DFT results

H in an interstitial position (H_i) in Al2Np (Fd-3m) was studied in r2SCAN, where its binding energy of one added H atom equals -0.11 eV, its volume that one added H atom takes up equals 4.1 Å³ and its change of the cell's net moment with one H atom added equals 0.20 μB.
Within HSE06 multiphonon and radiative capture in SRH statistics, Ca in 10 nm of Ga19In17N36 is found to have a log10 of the SRH lifetime of -6.00 s.
Within r2SCAN, SrMgNi3Zn (P-6m2) is found to have a formation energy of -0.07 eV/atom.
Within r2SCAN, TiAcRbO4 (P212121) is found to have a net magnetic moment of 0.00 μB/atom.
Within PBEsol, the O self-interstitial (O_i) in K2VO6P (Cc) is found to have a binding energy of one added O atom of -0.41 eV, a volume that one added O atom takes up of 14.7 Å³ and a change of the cell's net moment with one O atom added of 0.00 μB.
CuErBaS3 (Cmcm) was studied in HSE06 (remark: 4f levels left out), where its calculated least direct gap equals 2.28 eV.
Rh2Y (Fd-3m) was studied in PBE, where its formation energy equals -0.74 eV/atom. In the lab, Rh2Y (Fd-3m) shows a formation enthalpy of -196.2 kJ/mol (powder, direct synthesis calorimetry at 1473 K).
Within r2SCAN+rVV10, the (0 0 1) surface of AuW2Hf (P4/nmm) is found to have a work function of 4.94 eV.